{"compound": "KNaLiLaI6", "space_group": "R3", "method": "optPBE-vdW", "mean atomic volume [Å3/atom]": 42}
{"compound": "A15 AuNb₃", "method": "MACE-MPA-0 (machine-learned potential)", "mean atomic volume [Å3/atom]": 18, "experiment": "volume = 17.66 Å³/atom (diffraction)"}
{"compound": "monoclinic Sn₃InIr₂Ca₂", "space_group": "Cm", "method": "r2SCAN+D3(BJ)-ATM", "mean atomic volume [Å3/atom]": 22}
{"compound": "orthorhombic PbMg₂Ba₂Ge", "space_group": "Imma", "method": "r2SCAN", "mean atomic volume [Å3/atom]": 32}
{"compound": "double perovskite CaBa₂TeO₆", "method": "r2SCAN", "mean atomic volume [Å3/atom]": 15}
{"compound": "orthorhombic Nb₆VZr", "space_group": "Amm2", "method": "MACE-MPA-0 (machine-learned potential)", "mean atomic volume [Å3/atom]": 18}
{"compound": "triclinic In₂Te₃", "space_group": "P1", "method": "rVV10", "mean atomic volume [Å3/atom]": 34, "experiment": "In2Te3 (F-43m): volume = 35.18 Å³/atom (diffraction)"}
{"compound": "monoclinic TaTe₄Cl", "space_group": "C2/c", "method": "PET-OMAD-S+D3(BJ) (machine-learned potential)", "mean atomic volume [Å3/atom]": 26}
{"compound": "tetragonal In₆Te₂SeS₁₂", "space_group": "I4/m", "method": "HSE06", "mean atomic volume [Å3/atom]": 27}
{"compound": "A15 W₃Si", "method": "HSE06", "mean atomic volume [Å3/atom]": 15}
{"compound": "cubic Zn₃BeTe₄", "space_group": "P4̄3m", "method": "LDA", "mean atomic volume [Å3/atom]": 25}
{"compound": "orthorhombic Al₅Ni₃Ru₂", "space_group": "Cmmm", "method": "PET-OMat-S (machine-learned potential)", "mean atomic volume [Å3/atom]": 13}